Computed values

Si3C2 in Cm, monoclinic, (001)-plane biaxial strain: -0.8%; r2SCAN+D4; DOS near EF (about ±0.2 eV) 0.130 states/eV per atom
CrMo3Ru2 in R-3m, rhombohedral, (11-20)-plane biaxial strain: +2.4%; WC; DOS near EF (about ±0.2 eV) 0.751 states/eV per atom
Ta2Si in P-3m1, trigonal, (10-10)-plane biaxial strain: -1%; DFT (r2SCAN); DOS near EF (about ±0.2 eV) 0.361 states/eV per atom; average vF 5.210 10⁵ m/s; strain-induced change in total energy 1.506 meV per atom; avg. in-plane stress (+ = tension) -1.482 GPa
Y2PtAg in Amm2, orthorhombic; r2SCAN+SOC; DOS near EF (about ±0.2 eV) 0.597 states/eV per atom; average vF 4.345 10⁵ m/s
ScZn3 in P6_3/mmc, hexagonal, same cell size and shape as TiZn3; TPSS; DOS near EF (about ±0.2 eV) 0.495 states/eV per atom
CaCu2In in Fm-3m, cubic; DFT-PBEsol; DOS near EF (about ±0.2 eV) 0.463 states/eV per atom; average vF 7.284 10⁵ m/s; G_VRH 24.87 GPa; polycrystalline Young's modulus (Hill) 66.90 GPa; elastic modulus C11 102.9 GPa; elastic modulus C12 56.56 GPa
YNi3Al2 in Cmmm, orthorhombic; HISS; DOS near EF (about ±0.2 eV) 0.503 states/eV per atom
TiZrIn in I4mm, tetragonal, same cell size and shape as ScZrIn; r2SCAN+SOC; DOS near EF (about ±0.2 eV) 0.714 states/eV per atom; average vF 3.399 10⁵ m/s
Pd2Si in P4/nmm; MS1; DOS near EF (about ±0.2 eV) 0.125 states/eV per atom; energy relative to the P-62m phase 77.08 meV per atom
Ru2Ga3 in I4/mmm, tetragonal, uniaxial [100] strain of +1.5%; optB88-vdW; DOS near EF (about ±0.2 eV) 0.444 states/eV per atom; strain-induced change in total energy 1.957 meV per atom; longitudinal stress in uniaxial tension (+) or compression (−) 2.744 GPa
TiNiZnIn in F-43m, cubic; DFT-PBEsol; DOS near EF (about ±0.2 eV) 0.528 states/eV per atom; average vF 3.834 10⁵ m/s; G_VRH 39.75 GPa; polycrystalline Young's modulus (Hill) 108.6 GPa; elastic modulus C11 158.1 GPa; elastic modulus C12 124.5 GPa
TiAl2 in P2/m, monoclinic; WC; DOS near EF (about ±0.2 eV) 0.574 states/eV per atom
NbRu3 in Pmm2, on the lattice of MoRu3; HISS; DOS near EF (about ±0.2 eV) 0.814 states/eV per atom; average vF 4.627 10⁵ m/s
FeCu4In in F-43m; DFT (r2SCAN) (remark: not the ground state); DOS near EF (about ±0.2 eV) 0.696 states/eV per atom; spin polarization around the Fermi energy -43.08 %; G_VRH 45.13 GPa; polycrystalline Young's modulus (Hill) 121.5 GPa; elastic modulus C11 183.2 GPa; elastic modulus C12 105.5 GPa
Cu2MnSnS4 in I-4, on the lattice of Cu2MgSnS4; optB86b-vdW; DOS near EF (about ±0.2 eV) 0.104 states/eV per atom; spin polarization around the Fermi energy -5.33 %; largest atomic spin magnetic moment 4.074 μB [lab value: Cu2MnSnS4 (I-42m): ordered moment = 4.28 μB (for Mn, at 2 K, by neutron diffraction, on a single crystal)]
ZrTaW2Ge2 in P4mm, tetragonal; WC; DOS near EF (about ±0.2 eV) 0.679 states/eV per atom
Sr2GaAuN in P4/mmm; DFT-PBEsol; DOS near EF (about ±0.2 eV) 0.486 states/eV per atom; G_VRH 31.28 GPa; polycrystalline Young's modulus (Hill) 79.55 GPa; elastic modulus C11 109.3 GPa; elastic modulus C12 23.26 GPa; elastic modulus C13 35.16 GPa
Pt3In in P6_3/mmc, hexagonal; DFT (r2SCAN); DOS near EF (about ±0.2 eV) 0.820 states/eV per atom; energy relative to the Pm-3m phase 51.44 meV per atom
HfC2 in P6/mmm, hexagonal; HISS; DOS near EF (about ±0.2 eV) 0.215 states/eV per atom; average vF 10.88 10⁵ m/s
NbMoSi2 in Imm2, on the lattice of NbMoAs2; DFT (r2SCAN); DOS near EF (about ±0.2 eV) 0.628 states/eV per atom; average vF 3.139 10⁵ m/s; Drude ħω_p (rms average over x, y and z) 3.486 eV; (ρλ)_avg over directions 15.68 10⁻¹⁶ Ω m²
YCoAl2 in Cmcm, orthorhombic; optB86b-vdW; DOS near EF (about ±0.2 eV) 0.777 states/eV per atom
VNbCN in P4/nmm; BEEF-vdW; DOS near EF (about ±0.2 eV) 0.651 states/eV per atom
Ti3Nb2Zn in Cmmm, orthorhombic, same cell size and shape as Ti3Mo2Zn; DFT-PBEsol; DOS near EF (about ±0.2 eV) 1.217 states/eV per atom; Drude ħω_p (rms average over x, y and z) 4.851 eV; (ρλ)_avg over directions 7.581 10⁻¹⁶ Ω m²
RuP in Cmcm, orthorhombic; HSE12s+SOC; DOS near EF (about ±0.2 eV) 0.350 states/eV per atom; average vF 6.685 10⁵ m/s